First-principles data

BaSmCuS3 (space group Cmcm) by self-consistent phonons (a learned potential corrected by r2SCAN, on DFT's structure as the potential relaxed it when warm) -> volume at room temperature from SCPH with an r2SCAN-corrected machine-learned potential 24.27 A^3/atom, anharmonicity score σ^A at room temperature from SCPH using an r2SCAN-corrected MLIP 0.27, σ^A (300 K, SCPH, r2SCAN-corrected MLIP, no zero-point motion) 0.27
Ba2NH (space group R-3m) by self-consistent phonons (a learned potential corrected by r2SCAN, on DFT's structure as the potential relaxed it when warm) -> volume at room temperature from SCPH with an r2SCAN-corrected machine-learned potential 24.48 A^3/atom, anharmonicity score σ^A at room temperature from SCPH using an r2SCAN-corrected MLIP 0.35 [experiment: volume = 23.97 Å³/atom (293 K, diffraction)]